Calculated properties

infinite-layer CaCuO2 was studied in CHGNet 0.3.0 (machine-learned potential), where its bulk modulus B_0 equals 103 GPa. In experiments on CaCuO2 (P4/mmm), the bulk modulus is 96 GPa.
hexagonal FeSb (space group P6_3/mmc) was studied in PET-OMat-S (machine-learned potential), where its cell volume per atom equals 17.5 Å^3/atom.
Within SevenNet-0 (machine-learned potential), rhombohedral Li4In2GaAs (space group R-3m) (uniaxially strained by -0.8% along [11-20]) (remark: doubtful: it relaxed to a cell whose proportions differ from the given one's by over 8%) is found to have a cell volume per atom of 18.6 Å^3/atom.
vacancy-ordered double perovskite Rb2PtCl6 was studied in PBEsol, where its cell volume per atom equals 26.8 Å^3/atom. In the lab, Rb2PtCl6 (Fm-3m) shows a volume of 26.81 Å³/atom (diffraction).
HfSn3O8 (space group Pm) was studied in PBEsol, where its mass density equals 6.634 g cm⁻³, its mean nearest-neighbour distance equals 2.054 angstrom, its cell length a equals 3.980 angstrom, its length of lattice vector b equals 3.981 angstrom, its c lattice constant equals 10.47 angstrom and its conventional-cell β equals 90.14 deg.
alpha-WB (space group I4_1/amd) was studied in PW91, where its DOS near E_F (about ±0.2 eV) equals 0.299 states/eV per atom.
Within PET-OMat-S (machine-learned potential), cubic Si2C (space group Fd-3m) is found to have a formation energy per atom of 0.68 eV per atom.
hexagonal TaMoS4 (space group P-6m2) (-1.5% (0001) biaxial strain) was studied in LDA, where its DOS near E_F (about ±0.2 eV) equals 0.379 states/eV per atom.